Calculated properties

MgCd7Se3Te5 [Cm], +0.5% uniaxial strain along [010]; PET-OMAD-S (machine-learned potential); average volume per atom: 31.7 Å³/atom
ZrSnS4, freestanding sheet, εyy = +3%, other strain components zero, y in-plane and ⊥ shortest lattice vector; DFT-PBEsol; E_vac − E_CBM: 6.34 eV
HfSi4C5 [P3m1]; PET-OMat-S (machine-learned potential) (remark: without LO-TO splitting); top zone-centre optical mode: 885 cm⁻¹
TaV2 Laves phase [Fd-3m], uniaxially strained by +0.75% along [001]; PET-MAD-S 1.6 (machine-learned potential); energy relative to the unstrained structure: 0.552 meV per atom; uniaxial normal stress (compression negative): 1.663 GPa
ordered W0.75Mo0.25SeTe [P3m1]; DFT-PBE; calculated Eg (direct): 0.630 eV
hcp lanthanum metal; PBEsol+SOC (remark: doubtful); mean magnitude of the group velocity on the Fermi surface: 3.319 10⁵ m/s
Sr2PdO3 [Immm], +1.2% biaxial strain in the (001) plane; DFT-PBE (remark: without LO-TO splitting); top zone-centre optical mode: 546 cm⁻¹
body-centered cubic columbium; DFT-r2SCAN; average volume per atom: 17.9 Å³/atom; vs experimental value: volume 18.07 Å³/atom (diffraction)